DFT results

* C16H24CoKO10 in R3: r2SCAN+rVV10 shifted to the HSE06 gap n∞ 1.62, high-frequency dielectric constant 2.63, refractive index at 589 nm 1.65, long-wavelength birefringence 0.017, birefringence Δn at 589 nm 0.018, Abbe number Vd 31
* okayamalite (Ca₂SiB₂O₇): r2SCAN shifted to the HSE06 gap n∞ 1.70, high-frequency dielectric constant 2.88, refractive index at 589 nm 1.71, long-wavelength birefringence 0.012, birefringence Δn at 589 nm 0.012, Abbe number Vd 79
* Cs₂NiH₄ in No. 139: r2SCAN shifted to the HSE06 gap n∞ 1.70, high-frequency dielectric constant 2.90, refractive index at 589 nm 1.77, long-wavelength birefringence 0.024, birefringence Δn at 589 nm 0.079, Abbe number Vd 10
* K₂BaMnV₂O₈ in No. 164: r2SCAN+U shifted to the HSE06 gap n∞ 1.94, high-frequency dielectric constant 3.76, refractive index at 589 nm 1.99, long-wavelength birefringence 0.036, birefringence Δn at 589 nm 0.033, Abbe number Vd 26
* Tb₃WO₆(BO₃) in No. 173: r2SCAN shifted to the HSE06 gap n∞ 2.01, high-frequency dielectric constant 4.05, refractive index at 589 nm 2.05, long-wavelength birefringence 0.038, birefringence Δn at 589 nm 0.044, Abbe number Vd 37
* Fr₃ThF₇ in No. 8: r2SCAN shifted to the HSE06 gap n∞ 1.50, high-frequency dielectric constant 2.25, refractive index at 589 nm 1.51, long-wavelength birefringence 0.008, birefringence Δn at 589 nm 0.008, Abbe number Vd 78
* VF5 in P212121: r2SCAN+rVV10 shifted to the HSE06 gap n∞ 1.77, high-frequency dielectric constant 3.13, refractive index at 589 nm 1.81, long-wavelength birefringence 0.100, birefringence Δn at 589 nm 0.112, Abbe number Vd 24
* C₇H₁₄O₆ in No. 5: r2SCAN+rVV10 shifted to the HSE06 gap n∞ 1.57, high-frequency dielectric constant 2.47, refractive index at 589 nm 1.58, long-wavelength birefringence 0.030, birefringence Δn at 589 nm 0.031, Abbe number Vd 79
* AgOF in No. 2: r2SCAN shifted to the HSE06 gap n∞ 2.07, high-frequency dielectric constant 4.27, refractive index at 589 nm 2.68, long-wavelength birefringence 0.739, birefringence Δn at 589 nm 1.605, direct optical absorption onset E_onset at 1 μm⁻¹ 2.10 eV
* PuI₂F in No. 160: r2SCAN+rVV10 shifted to the HSE06 gap n∞ 2.08, high-frequency dielectric constant 4.32, refractive index at 589 nm 2.17, long-wavelength birefringence 0.041, birefringence Δn at 589 nm 0.039, direct optical absorption onset E_onset at 1 μm⁻¹ 2.63 eV
* CsCeCl₄ in No. 63: r2SCAN+U shifted to the HSE06 gap n∞ 1.55, high-frequency dielectric constant 2.40, refractive index at 589 nm 1.56, long-wavelength birefringence 0.017, birefringence Δn at 589 nm 0.018, Abbe number Vd 56
* Ca₃MgO₄ in No. 47: r2SCAN shifted to the HSE06 gap n∞ 1.80, high-frequency dielectric constant 3.25, refractive index at 589 nm 1.83, long-wavelength birefringence 0.003, birefringence Δn at 589 nm 0.003, Abbe number Vd 46
* RbLu(SeO3)2 in P63mc: r2SCAN shifted to the HSE06 gap n∞ 1.74, high-frequency dielectric constant 3.03, refractive index at 589 nm 1.77, long-wavelength birefringence 0.143, birefringence Δn at 589 nm 0.154, Abbe number Vd 43
* Li₂CaZrS₄ in No. 10: r2SCAN shifted to the HSE06 gap n∞ 2.47, high-frequency dielectric constant 6.09, refractive index at 589 nm 2.70, long-wavelength birefringence 0.189, birefringence Δn at 589 nm 0.274, direct optical absorption onset E_onset at 1 μm⁻¹ 2.16 eV
* Co₃OF₅ in No. 2: r2SCAN+U shifted to the HSE06 gap n∞ 1.82, high-frequency dielectric constant 3.30, refractive index at 589 nm 1.95, long-wavelength birefringence 0.485, birefringence Δn at 589 nm 0.745, direct optical absorption onset E_onset at 1 μm⁻¹ 2.65 eV
* ZnIn2Se4 in R3m: r2SCAN+rVV10 shifted to the HSE06 gap n∞ 2.88, high-frequency dielectric constant 8.30, refractive index at 589 nm 3.31, long-wavelength birefringence 0.246, birefringence Δn at 589 nm 0.570, direct optical absorption onset E_onset at 1 μm⁻¹ 0.80 eV [expt.: ZnIn2Se4 (I-4): electronic permittivity = 6.84 (film, nanostructure, transmittance and reflectance)]
* RbCeAuTe3 in Cmcm: r2SCAN+rVV10 shifted to the HSE06 gap n∞ 3.02, high-frequency dielectric constant 9.11, refractive index at 589 nm 2.94, long-wavelength birefringence 0.525, birefringence Δn at 589 nm 0.451, direct optical absorption onset E_onset at 1 μm⁻¹ 1.44 eV
* Li₂CeSmSe₄ in No. 10: r2SCAN shifted to the HSE06 gap n∞ 2.31, high-frequency dielectric constant 5.32, refractive index at 589 nm 2.41, long-wavelength birefringence 0.094, birefringence Δn at 589 nm 0.117, direct optical absorption onset E_onset at 1 μm⁻¹ 2.64 eV
* LiAg₂LaCl₆ in No. 146: r2SCAN+rVV10 shifted to the HSE06 gap n∞ 1.85, high-frequency dielectric constant 3.44, refractive index at 589 nm 1.89, long-wavelength birefringence 0.012, birefringence Δn at 589 nm 0.013, Abbe number Vd 33
* BaCaHgSb₂ in No. 36: r2SCAN shifted to the HSE06 gap with spin–orbit coupling n∞ 3.58, high-frequency dielectric constant 12.8, refractive index at 589 nm 4.65, long-wavelength birefringence 0.090, birefringence Δn at 589 nm 0.318, direct optical absorption onset E_onset at 1 μm⁻¹ 0.70 eV
* Ga(SO₄)(OH) in No. 15: r2SCAN shifted to the HSE06 gap n∞ 1.66, high-frequency dielectric constant 2.74, refractive index at 589 nm 1.67, long-wavelength birefringence 0.028, birefringence Δn at 589 nm 0.027, Abbe number Vd 79
* Sc₂Pd₂BiSb in No. 6: r2SCAN shifted to the HSE06 gap with spin–orbit coupling n∞ 4.25, high-frequency dielectric constant 18.1, refractive index at 589 nm 4.43, long-wavelength birefringence 0.007, birefringence Δn at 589 nm 0.062, direct optical absorption onset E_onset at 1 μm⁻¹ 0.95 eV
* Ba3SrSi2 in Pmc21: r2SCAN shifted to the HSE06 gap n∞ 3.88, high-frequency dielectric constant 15.0, refractive index at 589 nm 3.69, long-wavelength birefringence 0.133, birefringence Δn at 589 nm 0.615, direct optical absorption onset E_onset at 1 μm⁻¹ 0.64 eV
* La2WO6 in P21/c: r2SCAN shifted to the HSE06 gap n∞ 2.06, high-frequency dielectric constant 4.26, refractive index at 589 nm 2.12, long-wavelength birefringence 0.058, birefringence Δn at 589 nm 0.064, Abbe number Vd 28